First-principles data

Ca3CdZrTi3O12 [P2]
functional: DFT-r2SCAN
average volume per atom: 11.7 Å³ per atom

KY4CoNi2C9 [Pmn21]
functional: DFT-r2SCAN
average volume per atom: 14.3 Å³ per atom

ordered In0.25Al0.75N [#121]
functional: r2SCAN+rVV10
average volume per atom: 11.5 Å³ per atom

thortveitite-type indium germanate
functional: DFT-r2SCAN
average volume per atom: 13.0 Å³ per atom
measured: volume 12.54 Å³/atom (diffraction)

Zr2WRe3 [P63/mmc]
functional: DFT-r2SCAN
average volume per atom: 17.7 Å³ per atom

YMgIr [P-62m]
functional: DFT-r2SCAN
average volume per atom: 20.4 Å³ per atom

In3Hf4O12 [#146]
functional: DFT-PBEsol
average volume per atom: 12.3 Å³ per atom

Ti2AlN MAX phase
functional: DFT-r2SCAN
average volume per atom: 13.1 Å³ per atom

TiTa3C2 [#14]
functional: DFT-r2SCAN
average volume per atom: 13.6 Å³ per atom

ScZrCo2 [Fm-3m]
functional: DFT-r2SCAN
average volume per atom: 16.0 Å³ per atom

Ti6SnN3 [Cmcm]
functional: DFT-r2SCAN
average volume per atom: 13.1 Å³ per atom

ordered W0.25Mo0.75Si2 [#123]
functional: DFT-r2SCAN
average volume per atom: 13.4 Å³ per atom

Ti2SnO [#194]
functional: DFT-r2SCAN
average volume per atom: 14.6 Å³ per atom

MgTi2O4 [P41212]
functional: DFT-r2SCAN
average volume per atom: 10.9 Å³ per atom

rock-salt indium monotelluride
functional: r2SCAN+rVV10
average volume per atom: 29.6 Å³ per atom
measured: volume 29.22 Å³/atom (diffraction)

Zr2Ta2GeB6 [#187]
functional: DFT-r2SCAN
average volume per atom: 11.1 Å³ per atom

FeAl [P4/mmm]
functional: DFT-r2SCAN
average volume per atom: 12.6 Å³ per atom
measured: FeAl (Pm-3m): volume 12.32 Å³/atom (diffraction)

NiAs-type MgS [P63/mmc]
functional: DFT-r2SCAN
average volume per atom: 17.7 Å³ per atom
measured: MgS (Fm-3m): volume 17.61 Å³/atom (diffraction)

Hf2TiHg3B4 [#164]
functional: DFT-PBEsol
average volume per atom: 13.8 Å³ per atom

YCuGa3 [#107]
functional: DFT-r2SCAN
average volume per atom: 17.6 Å³ per atom

Th3GeO4 [R-3m]
functional: DFT-r2SCAN
average volume per atom: 17.9 Å³ per atom

LuBO3 (lutetium borate) [#144]
functional: DFT-r2SCAN
average volume per atom: 10.3 Å³ per atom
measured: LuBO3 (R-3c): volume 11.31 Å³/atom (diffraction)

Tc4N [#10]
functional: DFT-r2SCAN
average volume per atom: 12.6 Å³ per atom

NiRhBeSi [#47]
functional: DFT-r2SCAN
average volume per atom: 10.8 Å³ per atom